DFT results

MoHfLi2O4 in P-6m2 by SevenNet-l3i5 (machine-learned potential) (remark: without LO-TO splitting) → highest zone-center phonon 662 cm⁻¹
Sr4As2O in I4/mmm, uniaxially strained by -1.5% along [110] by GGA-PBEsol (remark: without LO-TO splitting) → highest zone-center phonon 368 cm⁻¹
MoW6Ta in P2/m by PET-OMAD-S (machine-learned potential) (remark: without LO-TO splitting) → highest zone-center phonon 225 cm⁻¹
GeSi7 in Pmm2, [100]–[010] shear strain: +4.5% by PET-OMAD-S (machine-learned potential) (remark: without LO-TO splitting) → highest zone-center phonon 499 cm⁻¹
alpha-germanium telluride in R3m by GGA-PBE (remark: without LO-TO splitting) → highest zone-center phonon 138 cm⁻¹; vs experiment: highest zone-centre phonon = 122 cm⁻¹ (rhombohedral, A1 mode, Raman)
MoWGe2Si2 in P4mm by PET-OMat-S (machine-learned potential) (remark: without LO-TO splitting) → highest zone-center phonon 359 cm⁻¹
Ge7Si3 in R3m by Tersoff (force field) (remark: without LO-TO splitting) → highest zone-center phonon 499 cm⁻¹
zinc-blende SiGe in F-43m, -0.5% biaxial strain in the (001) plane by GFN1-xTB (tight binding) (remark: without LO-TO splitting) → highest zone-center phonon 336 cm⁻¹; vs experiment: Si0.5Ge0.5 (diamond-type random alloy, Fd-3m): highest zone-centre phonon = 490 cm⁻¹ (film, 300 K, Raman scattering)